Calculated properties

Calculations on a (010)-oriented surface of double perovskite MgLa2ZrO6 (11.5 Å slab) with WC (remark: doubtful: it includes the strain energy of another functional's geometry) yield a surface energy of 1.30 J m-2. With SevenNet-l3i5 (machine-learned potential), we obtain for orthorhombic SrScCuTe3 (Cmcm) a formation energy per atom of -1.12 eV/atom. With r2SCAN meta-GGA, we obtain for a (100)-oriented surface of tetragonal RbMoPO5Cl (P4/nmm) (6.5 Å slab) an EA of 3.35 eV. With optB88-vdW, we obtain for hexagonal Zr2AgZn6 (P6/mmm) an electronic density of states near the Fermi level (within about 0.4 eV) of 0.538 states/eV per atom. With r2SCAN+D3(BJ), we obtain for an isolated sheet of rhombohedral CdI2 (R-3m) (N = 2 layers) an effective mass of electrons of 0.46 mₑ. Calculations on Hf2Sn (Cmcm) with r2SCAN meta-GGA yield a cell volume per atom of 21.2 Å3/atom. Calculations on Sb substituting for Sn in In2SnS (I-42d) (1 in 8) with WC yield a theoretical energy separation between the highest filled and lowest empty states of 0.000 eV. With r2SCAN meta-GGA, we obtain for orthorhombic NbW2 (Cmmm) an electronic density of states near the Fermi level (within about 0.2 eV) of 0.417 states/eV per atom. Calculations on tetragonal Zr2Nb2Pd (I4/mmm) with DFT (PBEsol) yield a theoretical bandgap of 0.00 eV. With HISS+SOC, we obtain for a (110)-oriented surface of tetragonal RhSbO4 (I4_1md) (11.6 Å slab) (remark: doubtful: it includes the strain energy of another functional's geometry) a surface energy of 1.78 J m-2. With DFT (PBEsol), we obtain for orthorhombic Mg6Si3Ge (Amm2) a cell volume per atom of 19.1 Å3/atom. Calculations on tetragonal MnPt5P (P4/mmm) with DFT (PBEsol) yield a magnetization M of 0.64 μ_B/atom. Experiment gives it a saturation moment per atom of 0.6414 μB (layered tetragonal, single crystal, in a saturating field, 2 K, magnetisation). With SG4, we obtain for orthorhombic Sc8P4Se3S (Fmm2) an electronic density of states near the Fermi level (within about 0.4 eV) of 0.374 states/eV per atom. With r2SCAN+SOC, we obtain for tetragonal Sc2CoNiGa10 (P4/mmm) an electronic density of states near the Fermi level (within about 0.4 eV) of 0.308 states/eV per atom. With HSE06 hybrid DFT, we obtain for In2AlGaP2As2 (P2) a theoretical bandgap of 1.61 eV. With HISS, we obtain for the (100) surface of Sc4CS3 (I4/mmm) (10.1 Å film) an electron work function of 2.51 eV. With DFT (PBEsol), we obtain for Ag substituting for Pd (site 4 of 7) in Pt5Pd7 (Cm) (1 in 21) a substitutional energy of 0.21 eV. With DFT (PBEsol), we obtain for a (101)-oriented surface of tetragonal Sc2HfRu3 (P4/mmm) (6.0 Å slab) an electronic density of states near the Fermi level (within about 0.2 eV) of 0.635 states/eV per atom. Calculations on cubic Rb2LiLuCl6 (Fm-3m) with DFT (PBEsol) yield a G_VRH of 13.18 GPa, a Young's modulus E in the Hill approximation of 33.47 GPa, a second-order elastic constant C11 of 40.69 GPa and a second-order elastic constant C12 of 16.04 GPa. Calculations on a (010)-oriented surface of monoclinic Al2Si2O7 (P2_1/c) (14.0 Å slab) with DFT (PBEsol) yield an EA of 3.66 eV. Calculations on F substituting for O (5-fold site) in Ba3NiGe2O8 (P-3m1) (1 in 16) with DFT (PBEsol) yield a lattice parameter a of 5.765 Å, a lattice constant c of 7.310 Å, an average nearest-neighbor distance at the doped site of 1.945 Å and a change in average atomic volume of 1.869 %. Calculations on the (11-20) surface of CoRhF6 (R-3) (12.4 Å film) with r2SCAN+rVV10 yield an EA of 7.64 eV. With HSE06 hybrid DFT, we obtain for Ga substituting for In (Ga_In) (site 5 of 6) in monoclinic In6Al2P5Sb3 (Pm) (substituted fraction x = 1/12) a substitutional energy of 0.10 eV. Calculations on a (010)-oriented surface of anticotunnite Li2O (4.6 Å slab) with PBEsol+D3 yield an IP of 3.84 eV.